Relaxed structures from a DFT study of K on Zr's site in PbZrO3 (Pbam)

They can include metastable forms and reference structures, such as a clean host or a free molecule. Learned potentials proposed many of the starting structures, and made any amorphous part.

A periodic cell (KO48Pb16Zr15, charge +1), relaxed in HSE06 with forces of up to 0.15 eV/Å left:
80
Lattice="-5.9157 0 8.2202 5.9157 0 8.2202 0 11.8259 0" pbc="T T T"
O -0.261 9.148 1.709
O 0.292 2.261 1.95
Zr 1.434 10.271 2.044
K 1.073 4.543 2.073
Zr -1.435 7.484 2.129
O -0.033 11.633 2.706
O 0.278 6.746 2.904
Pb 1.011 1.408 3.787
Pb 2.044 7.423 3.85
O -1.337 1.807 4.11
O -1.837 7.915 4.129
Pb -1.84 4.502 4.184
O 1.489 9.51 4.154
Pb -1.402 10.394 4.219
O 1.689 3.344 4.362
O 0.341 0.224 5.522
O 2.697 6.109 5.502
O -2.921 5.938 5.676
O -0.05 5.865 5.994
O -2.75 11.7 6.05
O 3.088 11.724 6
Zr -1.392 7.364 6.123
Zr 1.575 10.338 6.149
Zr -1.507 1.539 6.155
Zr 4.381 1.475 6.177
Zr 1.381 4.381 6.19
Zr -4.343 10.405 6.21
O -2.793 3.038 6.332
O -0.27 9.124 6.33
O -3.24 8.667 6.377
O 0.075 2.92 6.634
O 3.188 3.111 6.563
O 2.854 8.819 6.554
O -4.042 4.932 7.976
Pb 4.597 10.284 8.132
O -1.211 1.042 8.229
O 4.753 1.117 8.223
Pb -4.7 1.527 8.178
Pb 4.163 4.32 8.243
Pb -1.856 4.382 8.234
O 1.863 4.787 8.173
O 4.203 7.053 8.21
O -1.734 7.196 8.192
Pb -4.142 7.368 8.204
Pb 1.836 7.447 8.237
Pb -1.209 10.22 8.208
O 1.153 10.641 8.162
Pb 1.168 1.537 8.278
O -4.595 10.726 8.273
O 3.141 3.008 9.959
O 2.791 8.755 9.996
O 0.266 2.79 10.095
O -2.535 3.107 10.068
O -3.153 8.723 10.111
O -0.14 9.011 10.07
Zr -1.306 7.367 10.223
Zr -1.563 1.397 10.277
Zr 4.314 1.411 10.251
Zr 1.475 4.45 10.263
O 0.067 5.903 10.349
Zr 1.501 10.352 10.273
O 3.008 11.709 10.4
O 3.158 5.83 10.559
O 0.008 11.818 10.595
O -3.272 0.242 10.77
O -2.831 6.057 10.752
Pb -1.933 4.261 12.046
Pb 1.107 1.521 12.29
O -1.27 1.76 12.341
O 1.705 4.103 12.275
O -1.638 7.891 12.329
O 1.418 10.054 12.348
Pb -1.127 10.363 12.444
Pb 1.788 7.506 12.472
O 0.095 0.038 14.106
O -0.045 5.95 14.191
Zr 1.358 4.474 14.34
Zr -1.417 7.402 14.375
O 0.16 2.852 14.6
O -0.197 9.027 14.558

A periodic cell (KO48Pb16Zr15, net moment 1 μB), relaxed in HSE06 with forces of up to 0.13 eV/Å left:
80
Lattice="-5.9157 0 8.2202 5.9157 0 8.2202 0 11.8259 0" pbc="T T T"
O -0.404 9.301 1.92
K 0.836 4.204 1.965
O 0.215 6.562 2.053
Zr 1.472 10.39 2.053
O 0.226 0.373 2.241
Pb 1.607 7.28 3.745
O -1.256 1.786 4.088
Pb -1.895 4.439 4.14
O -1.593 7.826 4.103
O 1.227 10.21 4.119
Pb -1.198 10.158 4.166
Pb 1.136 1.367 4.28
O 1.672 3.983 4.312
O -2.926 5.935 5.678
O 0.016 0.098 5.971
O 3.009 5.859 5.951
O -3.032 0.044 6.103
O 2.909 0.015 6.161
Zr -1.587 1.458 6.153
Zr 4.311 1.461 6.172
Zr 1.342 4.449 6.194
O -0.106 5.872 6.158
Zr -1.48 7.41 6.173
Zr 1.499 10.34 6.181
O -2.778 3.133 6.291
O -3.098 8.79 6.266
O -0.215 9.033 6.294
O 2.816 8.825 6.43
O 0.096 2.854 6.51
O 3.037 3.003 6.556
Pb -4.761 1.2 7.898
Pb -1.817 4.539 7.991
O -4.052 4.91 8.007
Pb 4.046 4.282 8.143
Pb 1.782 7.439 8.122
Pb 4.648 10.217 8.087
O -1.291 1.157 8.244
Pb 1.119 1.506 8.152
O -1.786 7.134 8.228
O 4.143 7.226 8.209
Pb -1.306 10.298 8.19
O 1.091 10.576 8.23
O -4.69 10.654 8.225
O 4.749 1.429 8.292
O 1.813 4.739 8.28
Pb -4.378 7.22 8.346
O 2.607 8.701 10.033
O -3.492 2.218 10.128
O 0.213 2.806 10.129
O 3.272 3.082 10.102
O -2.586 3.184 10.091
O -0.383 9.151 10.147
O -3.347 8.63 10.22
Zr -1.477 1.291 10.293
Zr 4.275 1.295 10.305
Zr 1.403 4.436 10.275
Zr -1.431 7.327 10.274
Zr 4.388 7.472 10.255
Zr 1.444 10.328 10.264
O 0.089 5.983 10.394
O -2.701 11.452 10.394
O 2.961 11.717 10.38
O 0.069 0.06 10.599
O 3.019 5.923 10.659
O -2.844 5.976 10.772
Pb -1.292 10.196 12.17
O -1.414 1.676 12.346
O 1.703 4.107 12.292
Pb -2.037 4.512 12.34
Pb 1.737 7.319 12.328
O -1.482 7.802 12.333
O 1.251 10.061 12.327
Pb 1.035 1.55 12.364
O 0.058 6.026 14.191
O 0.05 0.12 14.312
Zr 1.342 4.466 14.336
Zr -1.464 7.379 14.324
Zr 1.504 10.272 14.338
O 0.099 2.893 14.448
O -0.182 9.016 14.66

A periodic cell (KO48Pb16Zr15, charge -1), relaxed in HSE06:
80
Lattice="-5.9157 0 8.2202 5.9157 0 8.2202 0 11.8259 0" pbc="T T T"
O -0.405 9.3 1.913
K 0.875 4.171 1.956
Zr 1.469 10.387 2.05
O 0.211 6.536 2.068
O 0.229 0.364 2.243
Pb 1.618 7.282 3.745
O -1.244 1.802 4.082
O -1.599 7.834 4.1
O 1.234 10.196 4.122
Pb 1.227 1.437 4.232
Pb -1.881 4.45 4.153
Pb -1.186 10.161 4.196
O 1.682 3.954 4.311
O -2.928 5.946 5.667
O -0.018 0.053 6.001
O 2.981 5.883 5.985
O -3.027 0.042 6.085
Zr -1.563 1.454 6.129
O -0.078 5.891 6.096
O 2.901 0.029 6.181
Zr 4.332 1.464 6.196
Zr 1.353 4.464 6.192
Zr -1.468 7.395 6.183
Zr 1.497 10.357 6.18
O -2.774 3.126 6.298
O -3.099 8.79 6.255
O -0.207 9.022 6.295
O 2.829 8.842 6.444
O 0.105 2.85 6.506
O 3.046 3.011 6.566
Pb -4.702 1.23 7.931
O -4.057 4.904 8.007
Pb 4.045 4.289 8.139
Pb -1.854 4.439 8.082
Pb 1.798 7.447 8.106
Pb 4.654 10.217 8.063
O -1.292 1.168 8.237
Pb 1.112 1.519 8.158
O -1.776 7.163 8.225
O 4.147 7.231 8.211
Pb -1.298 10.325 8.18
O 1.094 10.585 8.233
O -4.676 10.655 8.221
O 4.764 1.451 8.301
O 1.802 4.731 8.282
Pb -4.366 7.217 8.357
O 2.613 8.71 10.034
O 0.214 2.812 10.145
O 3.285 3.094 10.101
O -2.543 3.224 10.11
O -0.383 9.153 10.144
O -3.498 2.151 10.196
O -3.356 8.627 10.213
Zr 4.285 1.302 10.306
Zr -1.548 1.358 10.28
Zr 1.412 4.442 10.282
Zr -1.428 7.335 10.272
Zr 4.398 7.478 10.254
Zr 1.438 10.335 10.266
O 0.084 5.978 10.401
O -2.702 11.433 10.399
O 2.949 11.738 10.387
O 0.043 0.059 10.627
O 3.025 5.924 10.658
O -2.854 5.979 10.743
Pb -1.292 10.244 12.136
Pb -2.024 4.439 12.238
Pb 1.017 1.524 12.34
O 1.718 4.111 12.297
Pb 1.76 7.35 12.336
O -1.502 7.8 12.332
O 1.266 10.063 12.327
O -1.425 1.678 12.364
O 0.057 6.02 14.199
O 0.028 0.094 14.289
Zr 1.346 4.466 14.333
Zr -1.465 7.365 14.311
Zr 1.5 10.28 14.339
O 0.094 2.902 14.447
O -0.172 8.998 14.673

A periodic cell (KO48Pb16Zr15, charge -2, net moment 1 μB), relaxed in HSE06:
80
Lattice="-5.9157 0 8.2202 5.9157 0 8.2202 0 11.8259 0" pbc="T T T"
O -0.022 8.846 1.696
K 1.118 4.472 1.843
O 0.298 2.199 1.972
Zr -1.482 7.494 2.069
O -0.347 11.427 2.42
O -0.236 6.207 2.891
Pb 1.215 1.656 3.97
Pb -1.686 4.604 3.987
Pb 1.582 7.185 4.005
O -1.372 1.661 4.119
O -1.683 8.195 4.15
O 1.284 10.012 4.13
O 1.73 3.946 4.271
Pb -1.079 10.421 4.272
O -2.811 5.967 5.496
O 2.985 5.902 5.921
O -0.071 11.694 5.872
O 0.027 5.942 5.975
O -2.888 11.71 6.002
Zr -1.552 1.484 6.14
O 3.005 11.783 6.065
Zr 4.408 1.463 6.156
Zr 1.411 4.425 6.183
Zr -1.421 7.396 6.184
Zr 1.601 10.349 6.172
Zr -4.39 10.362 6.187
O 0.142 2.806 6.403
O -2.833 3.013 6.382
O -3.235 8.657 6.42
O -0.136 8.962 6.437
O 2.833 8.762 6.452
O 3.085 2.988 6.572
O -3.884 5.024 7.879
Pb 4.09 4.313 8.127
O -1.188 1.133 8.218
O 4.73 1.088 8.218
Pb -4.71 1.425 8.244
Pb 1.209 1.521 8.206
Pb -1.794 4.353 8.214
O 1.799 4.739 8.242
O -1.746 7.126 8.185
Pb -4.152 7.358 8.222
Pb 1.823 7.448 8.173
Pb -1.155 10.269 8.189
O -4.738 10.748 8.242
O 1.192 10.699 8.209
O 4.216 7.081 8.255
Pb 4.725 10.276 8.254
O -2.529 3.136 10.036
O 3.229 3.106 10.008
O 2.8 8.833 9.98
O -0.12 8.984 9.96
O 0.317 2.708 10.123
O -3.013 8.87 10.076
Zr -1.57 1.389 10.252
Zr 4.335 1.404 10.289
Zr 1.427 4.458 10.282
O -0.033 5.857 10.342
Zr -1.402 7.402 10.307
Zr -4.39 10.286 10.302
Zr 1.482 10.347 10.28
O -3.172 0.136 10.368
O 2.733 0.112 10.439
O -0.095 11.755 10.647
O 2.929 5.963 10.664
O -2.94 6.119 10.722
Pb -1.973 4.375 12.008
Pb 1.146 1.477 12.15
O -1.408 1.753 12.326
O 1.627 4.071 12.276
O -1.354 7.78 12.349
O 1.284 10.008 12.349
Pb 1.704 7.391 12.431
Pb -1.135 10.286 12.461
O 0.03 0.016 14.056
O 0.163 6.051 14.225
Zr 1.423 4.406 14.295
Zr -1.412 7.335 14.354
O -0.213 9.053 14.623
O 0.088 2.935 14.653

A periodic cell (KO48Pb16Zr15, charge -3), relaxed in HSE06 with forces of up to 0.10 eV/Å left:
80
Lattice="-5.9157 0 8.2202 5.9157 0 8.2202 0 11.8259 0" pbc="T T T"
K 1.171 4.473 1.846
O -0.042 8.843 1.751
O 0.281 2.27 1.981
Zr -1.476 7.463 2.102
O -0.289 11.472 2.26
O -0.204 6.161 2.845
Pb 1.206 1.653 3.963
Pb -1.691 4.603 3.997
Pb 1.593 7.207 4.001
O -1.363 1.578 4.121
O -1.77 7.997 4.143
O 1.296 10.094 4.123
Pb -1.194 10.5 4.209
O 1.747 3.925 4.271
O -2.846 5.905 5.545
O 0.015 5.935 5.941
O 2.955 5.936 5.884
O -0.025 11.769 5.992
Zr 4.413 1.474 6.147
Zr -1.428 7.398 6.13
Zr 1.569 10.389 6.149
O -2.931 11.766 6.093
O 3.008 11.804 6.061
Zr -1.542 1.471 6.16
Zr 1.42 4.441 6.175
Zr -4.395 10.366 6.19
O 0.138 2.845 6.41
O -2.825 3.02 6.389
O -3.219 8.673 6.415
O 2.82 8.781 6.437
O -0.148 8.962 6.411
O 3.103 3.015 6.571
O -3.894 5.023 7.895
Pb 1.202 1.493 8.148
Pb 1.834 7.486 8.149
O 4.721 1.11 8.201
O -1.184 1.157 8.236
Pb -4.717 1.431 8.247
Pb 4.108 4.311 8.163
Pb -1.789 4.372 8.187
O 1.811 4.741 8.233
O -1.759 7.121 8.18
Pb -4.134 7.383 8.229
Pb -1.149 10.275 8.151
O -4.729 10.711 8.225
O 1.206 10.665 8.227
O 4.185 7.086 8.253
Pb 4.738 10.292 8.314
O 3.226 3.1 10.01
O -2.499 3.158 10.043
O 2.79 8.816 10.008
O -0.135 8.992 9.973
O 0.331 2.695 10.119
O -3.033 8.86 10.059
Zr -1.553 1.407 10.257
Zr 4.361 1.397 10.265
Zr 1.419 4.45 10.275
O -0.048 5.846 10.331
Zr -1.407 7.407 10.295
Zr -4.406 10.325 10.309
Zr 1.478 10.345 10.284
O 2.763 0.086 10.45
O -3.155 0.152 10.365
O 2.935 5.918 10.659
O -2.939 6.125 10.746
O -0.085 11.763 10.662
Pb -1.957 4.394 12.024
Pb 1.164 1.48 12.145
O -1.391 1.782 12.327
O 1.602 4.06 12.274
O -1.372 7.791 12.345
Pb 1.783 7.396 12.408
O 1.298 10.007 12.354
Pb -1.135 10.287 12.475
O 0.024 0.019 14.052
O 0.111 6.013 14.247
Zr 1.424 4.421 14.305
Zr -1.411 7.349 14.354
O -0.214 9.052 14.614
O 0.109 2.914 14.668

A periodic cell (KO48Pb16Zr15, charge -2, net moment 1 μB), relaxed in HSE06 with forces of up to 0.11 eV/Å left:
80
Lattice="-5.9157 0 8.2202 5.9157 0 8.2202 0 11.8259 0" pbc="T T T"
O -0.164 9.055 1.841
K 1.099 4.334 1.852
O 0.361 2.022 2.026
Zr -1.482 7.503 2.094
O -0.141 11.702 2.323
O -0.138 6.228 2.731
Pb -1.706 4.625 3.989
Pb 1.6 7.186 3.954
Pb 1.228 1.591 4.112
O -1.407 1.681 4.119
O -1.775 7.994 4.145
O 1.315 10.094 4.12
O 1.726 3.946 4.272
Pb -1.139 10.407 4.262
O -2.848 5.905 5.561
O 2.98 5.91 5.941
O 0.015 5.96 5.928
O 0.002 11.812 5.933
Zr -1.556 1.478 6.139
Zr -1.444 7.392 6.141
O -2.891 11.714 6.079
O 3.014 11.796 6.065
Zr 4.4 1.486 6.167
Zr 1.395 4.451 6.17
Zr -4.382 10.335 6.181
Zr 1.574 10.38 6.151
O -0.217 9.031 6.336
O 0.131 2.839 6.405
O -2.844 3.012 6.416
O -3.246 8.64 6.405
O 3.08 3.01 6.543
O 2.821 8.789 6.455
O -3.917 5.02 7.925
Pb 1.177 1.503 8.147
Pb 4.096 4.373 8.08
O -1.178 1.144 8.228
O 4.711 1.162 8.213
Pb -4.711 1.349 8.156
Pb -1.803 4.352 8.212
O 1.805 4.743 8.233
O -1.768 7.13 8.181
Pb -4.149 7.318 8.242
Pb 1.832 7.49 8.165
Pb -1.166 10.285 8.174
Pb 4.713 10.28 8.208
O -4.718 10.7 8.232
O 1.175 10.66 8.213
O 4.2 7.132 8.254
O -2.512 3.136 10.047
O 3.276 3.169 10.017
O 2.743 8.799 9.985
O -0.162 9.009 9.992
O 0.337 2.718 10.116
O -3.046 8.818 10.094
Zr -1.541 1.399 10.252
Zr 4.275 1.431 10.28
Zr 1.435 4.457 10.274
O -0.02 5.86 10.338
Zr -1.393 7.386 10.295
Zr -4.341 10.298 10.301
Zr 1.474 10.35 10.278
O 2.828 0.041 10.406
O -3.078 0.087 10.374
O 2.946 5.955 10.664
O -2.937 6.088 10.699
O -0.049 11.783 10.661
Pb -1.976 4.371 12.012
Pb 1.105 1.507 12.209
O -1.359 1.766 12.332
O 1.643 4.072 12.279
O -1.389 7.779 12.343
Pb 1.764 7.394 12.401
O 1.301 10.012 12.352
Pb -1.13 10.284 12.451
O 0.048 0.034 14.107
Zr 1.43 4.425 14.307
O 0.126 6.03 14.266
Zr -1.419 7.343 14.344
O 0.109 2.919 14.623
O -0.24 9.075 14.611

A periodic cell (KO48Pb16Zr15, charge +3), relaxed in DD-RSH-CAM with forces of up to 0.16 eV/Å left:
80
Lattice="-5.9157 0 8.2202 5.9157 0 8.2202 0 11.8259 0" pbc="T T T"
O -0.137 9.011 1.506
O 0.323 2.007 1.999
K 1.035 4.462 2.002
Zr 1.405 10.213 2.034
Zr -1.429 7.548 2.103
O -0.318 11.334 2.87
O 0.171 6.698 3.014
Pb 1.002 1.417 3.853
Pb 1.976 7.385 3.858
O -1.269 1.803 4.115
Pb -1.823 4.54 4.074
O -1.763 8.35 4.106
O 1.401 9.455 4.183
O 1.659 3.367 4.357
Pb -1.108 10.335 4.513
O 0.36 0.128 5.452
O -2.82 6.037 5.539
O 2.685 6.108 5.503
O -2.493 11.432 5.746
Zr -1.505 1.594 6.145
O -0.036 5.908 6.051
O 3.088 11.742 6.063
Zr 4.393 1.475 6.175
Zr 1.36 4.38 6.194
Zr -1.408 7.36 6.178
O -0.356 9.283 6.24
Zr 1.683 10.338 6.194
Zr -4.362 10.368 6.171
O -2.824 3.013 6.293
O -3.308 8.616 6.346
O 3.162 3.092 6.534
O 0.049 2.872 6.571
O 2.893 8.812 6.556
O -3.982 4.966 7.891
Pb -4.765 1.445 8.111
Pb 4.633 10.243 8.077
O -1.319 1.066 8.202
Pb 4.123 4.233 8.196
O 1.845 4.741 8.182
O 4.201 7.07 8.199
Pb -4.186 7.34 8.183
O -1.704 7.274 8.179
O 1.132 10.571 8.153
O 4.721 1.234 8.25
Pb -1.875 4.33 8.256
Pb 1.893 7.435 8.257
Pb -1.199 10.27 8.289
O -4.514 10.758 8.269
Pb 1.093 1.532 8.364
O 2.826 8.826 9.935
O 3.183 3.059 10.023
O 0.279 2.804 10.138
O -2.548 3.083 10.074
Zr -1.328 7.366 10.234
O -3.17 8.753 10.174
O -0.191 9.036 10.154
Zr -1.68 1.339 10.301
Zr 4.248 1.394 10.282
Zr 1.454 4.491 10.259
O 0.036 5.91 10.346
Zr 1.504 10.348 10.263
O 2.811 0.026 10.38
O -0.076 11.816 10.471
O 3.123 5.96 10.599
O -2.885 6.088 10.74
O -3.413 0.231 10.835
Pb -1.999 4.223 12.032
Pb 1.049 1.567 12.17
O -1.317 1.704 12.322
O 1.738 4.156 12.256
O -1.65 7.866 12.336
O 1.298 10.105 12.337
Pb -1.117 10.219 12.329
Pb 1.752 7.515 12.495
O 0.174 0.103 14.249
O 0.057 6.037 14.162
Zr 1.352 4.451 14.289
Zr -1.414 7.379 14.362
O 0.104 2.933 14.546
O -0.192 9.047 14.543

A periodic cell (KO48Pb16Zr15, charge +2, net moment 1 μB), relaxed in DD-RSH-CAM with forces of up to 0.13 eV/Å left:
80
Lattice="-5.9157 0 8.2202 5.9157 0 8.2202 0 11.8259 0" pbc="T T T"
O -0.15 8.974 1.462
O 0.36 1.992 2.007
K 0.991 4.492 1.961
Zr 1.412 10.242 2.038
Zr -1.44 7.563 2.109
O -0.311 11.3 2.853
O 0.16 6.715 3.04
Pb 1.981 7.402 3.845
Pb 1.051 1.586 3.991
O -1.288 1.81 4.117
Pb -1.826 4.547 4.088
O -1.785 8.378 4.108
O 1.407 9.483 4.185
O 1.658 3.72 4.32
Pb -1.115 10.36 4.533
O -2.849 6.039 5.529
O 0.174 0.017 5.598
O 2.664 6.184 5.55
O -2.572 11.443 5.737
Zr -1.511 1.568 6.134
O -0.078 5.927 6.088
O 3.022 11.776 6.056
Zr 4.385 1.471 6.152
Zr 1.337 4.467 6.197
Zr -1.449 7.381 6.195
Zr -4.402 10.376 6.153
Zr 1.652 10.351 6.199
O -2.82 3.02 6.307
O -0.367 9.22 6.257
O -3.333 8.619 6.354
O 0.089 2.853 6.485
O 3.137 3.075 6.513
O 2.883 8.829 6.568
O -4.001 4.957 7.884
Pb -4.763 1.421 8.141
Pb 4.65 10.25 8.081
O -1.265 1.091 8.176
O 4.732 1.238 8.241
Pb 4.117 4.2 8.178
Pb -1.913 4.307 8.246
O 1.866 4.757 8.197
O 4.186 7.064 8.198
O -1.734 7.278 8.192
Pb -4.22 7.364 8.188
Pb 1.889 7.46 8.24
O 1.126 10.556 8.173
O -4.619 10.74 8.236
Pb 1.124 1.567 8.314
Pb -1.202 10.284 8.288
O 2.805 8.811 9.945
O 3.215 3.052 10.024
O 0.312 2.824 10.109
O -2.576 3.062 10.069
Zr -1.339 7.357 10.23
O -3.234 8.693 10.17
O -0.237 9.059 10.155
Zr -1.666 1.308 10.253
Zr 4.296 1.382 10.303
Zr 1.47 4.503 10.259
O 0.054 5.933 10.34
Zr 1.513 10.363 10.262
O 2.843 0.011 10.391
O -3.187 0.015 10.509
O -0.026 0.011 10.485
O 3.133 5.955 10.617
O -2.885 6.07 10.746
Pb -2.024 4.247 12.01
Pb 1.034 1.572 12.146
O -1.35 1.679 12.3
O 1.743 4.155 12.256
O -1.665 7.875 12.325
O 1.271 10.08 12.324
Pb -1.145 10.239 12.278
Pb 1.729 7.505 12.483
O 0.129 0.087 14.201
O 0.036 6.032 14.156
Zr 1.334 4.451 14.282
Zr -1.435 7.385 14.365
O 0.091 2.928 14.521
O -0.209 9.033 14.543

A periodic cell (KO48Pb16Zr15, charge +1), relaxed in DD-RSH-CAM:
80
Lattice="-5.9157 0 8.2202 5.9157 0 8.2202 0 11.8259 0" pbc="T T T"
O -0.267 9.163 1.745
O 0.277 2.261 1.957
K 1.066 4.552 2.085
Zr -1.431 7.492 2.146
Zr 1.434 10.269 2.053
O -0.026 11.642 2.712
O 0.294 6.775 2.906
Pb 0.973 1.416 3.788
Pb 2.047 7.431 3.824
O -1.313 1.797 4.105
O -1.825 7.889 4.147
Pb -1.872 4.488 4.211
O 1.495 9.502 4.153
Pb -1.348 10.387 4.222
O 1.681 3.312 4.361
O 0.335 0.198 5.491
O 2.676 6.133 5.474
O -2.929 5.949 5.72
O -0.053 5.847 6.001
O -2.747 11.713 6.044
O 3.078 11.728 6.017
Zr -1.37 7.343 6.129
Zr 1.595 10.335 6.14
Zr -1.506 1.54 6.156
Zr 4.373 1.454 6.171
Zr 1.379 4.367 6.192
Zr -4.323 10.448 6.213
O -2.766 3.048 6.293
O -0.262 9.105 6.323
O -3.255 8.678 6.352
O 3.194 3.096 6.548
O 2.863 8.822 6.547
O 0.087 2.904 6.618
O -4.059 4.854 7.972
Pb 4.649 10.248 8.119
O -1.221 1.095 8.23
O 4.755 1.171 8.224
Pb -4.747 1.562 8.174
Pb -1.897 4.337 8.239
Pb 4.132 4.275 8.236
O 1.861 4.747 8.168
O 4.214 7.12 8.211
O -1.73 7.242 8.196
Pb -4.094 7.395 8.197
Pb -1.158 10.175 8.21
O 1.156 10.586 8.158
Pb 1.122 1.564 8.32
Pb 1.885 7.495 8.26
O -4.614 10.671 8.272
O 3.154 3.015 9.975
O 2.793 8.771 10.018
O 0.293 2.81 10.125
O -2.523 3.078 10.081
O -3.18 8.701 10.118
O -0.149 9.02 10.086
Zr 4.301 1.412 10.247
Zr -1.293 7.36 10.234
Zr -1.597 1.347 10.286
Zr 1.488 4.488 10.258
O 0.072 5.912 10.336
Zr 1.509 10.373 10.274
O 3.004 11.718 10.394
O 0.015 0.006 10.537
O 3.165 5.841 10.527
O -3.294 0.237 10.751
O -2.818 6.066 10.751
Pb -1.963 4.222 12.019
Pb 1.079 1.593 12.264
O -1.27 1.731 12.334
O 1.719 4.129 12.272
O -1.65 7.891 12.321
O 1.384 10.078 12.35
Pb 1.807 7.565 12.532
Pb -1.087 10.3 12.463
O 0.086 0.026 14.157
O -0.058 5.953 14.21
Zr 1.337 4.49 14.336
Zr -1.433 7.395 14.368
O 0.174 2.841 14.549
O -0.214 9.023 14.521

A periodic cell (KO48Pb16Zr15, net moment 1 μB), relaxed in DD-RSH-CAM with forces of up to 0.16 eV/Å left:
80
Lattice="-5.9157 0 8.2202 5.9157 0 8.2202 0 11.8259 0" pbc="T T T"
K 0.876 4.227 1.972
O 0.222 6.567 2.036
O -0.406 9.297 1.965
Zr 1.47 10.404 2.056
O 0.199 0.354 2.212
Pb 1.612 7.309 3.713
O -1.269 1.739 4.103
Pb -1.915 4.402 4.139
O -1.602 7.8 4.097
O 1.201 10.256 4.127
Pb -1.181 10.12 4.162
Pb 1.08 1.395 4.332
O 1.68 4.043 4.323
O -2.913 5.929 5.692
O 0.011 0.104 6.031
O 3.01 5.87 5.992
O -3.054 0.045 6.143
O 2.891 0.026 6.149
Zr -1.612 1.431 6.167
Zr 4.311 1.437 6.157
Zr 1.344 4.477 6.2
O -0.121 5.865 6.198
Zr -1.47 7.399 6.173
O -3.115 8.782 6.194
Zr 1.508 10.353 6.172
O -2.752 3.144 6.26
O -0.227 9.033 6.27
O 2.808 8.825 6.389
O 0.115 2.849 6.458
O 3.072 3.013 6.505
Pb -4.799 1.204 7.888
Pb -1.83 4.499 7.941
O -4.04 4.899 7.995
Pb 1.828 7.53 8.111
Pb 4.687 10.172 8.082
O -1.299 1.279 8.244
Pb 1.074 1.576 8.161
Pb 4.029 4.169 8.166
O -1.785 7.217 8.224
O 4.161 7.359 8.207
Pb -1.243 10.223 8.202
O 1.113 10.448 8.223
O -4.709 10.594 8.227
O 4.722 1.517 8.289
O 1.802 4.609 8.283
Pb -4.357 7.207 8.361
O -2.581 3.167 10.121
O 2.611 8.691 10.091
O -3.487 2.242 10.175
O 0.247 2.799 10.196
O 3.296 3.076 10.15
O -3.366 8.639 10.244
O -0.386 9.131 10.162
Zr -1.499 1.26 10.29
Zr 4.271 1.277 10.303
Zr 1.408 4.468 10.277
Zr -1.418 7.312 10.271
Zr 4.396 7.462 10.251
Zr 1.46 10.331 10.27
O 0.072 5.966 10.366
O -2.726 11.467 10.372
O 2.952 11.709 10.357
O 0.054 0.04 10.498
O 3.031 5.909 10.625
O -2.856 5.999 10.764
Pb -1.259 10.136 12.165
O -1.374 1.635 12.34
Pb 1.013 1.657 12.302
O 1.709 4.126 12.302
Pb 1.807 7.373 12.346
O -1.478 7.778 12.335
O 1.21 10.101 12.328
Pb -2.065 4.533 12.351
O 0.043 6.007 14.22
Zr 1.337 4.482 14.341
Zr -1.453 7.364 14.323
Zr 1.501 10.283 14.339
O 0.02 0.098 14.4
O 0.131 2.877 14.412
O -0.189 9.017 14.616

A periodic cell (KO48Pb16Zr15, charge -1), relaxed in DD-RSH-CAM with forces of up to 0.14 eV/Å left:
80
Lattice="-5.9157 0 8.2202 5.9157 0 8.2202 0 11.8259 0" pbc="T T T"
K 0.892 4.178 1.954
O 0.215 6.541 2.036
O -0.395 9.288 1.966
Zr 1.466 10.398 2.056
O 0.21 0.358 2.204
Pb 1.621 7.292 3.705
O -1.245 1.757 4.095
O -1.591 7.801 4.097
O 1.201 10.244 4.131
Pb -1.904 4.42 4.168
Pb -1.177 10.109 4.191
Pb 1.172 1.474 4.273
O 1.691 4.007 4.319
O -2.92 5.95 5.67
O -3.038 0.041 6.136
O -0.013 0.071 6.088
Zr -1.588 1.429 6.138
O -0.082 5.894 6.139
O 2.97 5.912 6.071
O 2.9 0.038 6.16
Zr 4.342 1.445 6.179
Zr 1.361 4.494 6.205
Zr -1.461 7.378 6.191
O -3.114 8.787 6.165
Zr 1.512 10.384 6.166
O -2.752 3.141 6.272
O -0.225 9.029 6.267
O 2.816 8.848 6.391
O 0.123 2.854 6.454
O 3.073 3.011 6.514
Pb -4.746 1.207 7.933
O -4.04 4.886 7.995
Pb -1.869 4.37 8.074
Pb 1.849 7.546 8.071
Pb 4.688 10.141 8.062
O -1.312 1.314 8.241
Pb 1.057 1.591 8.156
Pb 4.03 4.172 8.156
O -1.768 7.257 8.225
O 4.179 7.401 8.208
Pb -1.227 10.251 8.172
O 1.124 10.442 8.227
O -4.687 10.591 8.227
O 4.736 1.542 8.303
O 1.785 4.581 8.29
Pb -4.357 7.181 8.372
O -2.54 3.213 10.148
O 2.621 8.711 10.102
O 0.245 2.808 10.22
O 3.303 3.081 10.152
O -0.386 9.139 10.165
Zr -1.578 1.326 10.279
Zr 4.281 1.283 10.306
O -3.494 2.167 10.252
Zr 1.422 4.482 10.286
Zr -1.412 7.322 10.268
Zr 4.396 7.467 10.253
O -3.366 8.636 10.255
Zr 1.454 10.345 10.271
O 0.06 5.955 10.369
O -2.727 11.446 10.388
O 2.937 11.737 10.362
O 0.027 0.041 10.52
O 3.032 5.914 10.616
O -2.865 5.995 10.711
Pb -1.275 10.192 12.116
Pb 0.992 1.619 12.238
Pb -2.055 4.437 12.206
O 1.721 4.128 12.304
O -1.494 7.767 12.329
O 1.218 10.122 12.326
O -1.378 1.643 12.353
Pb 1.822 7.408 12.379
O 0.055 6.012 14.239
Zr 1.339 4.468 14.332
Zr -1.453 7.347 14.302
Zr 1.496 10.292 14.336
O 0.01 0.081 14.397
O 0.115 2.897 14.424
O -0.174 9.002 14.621
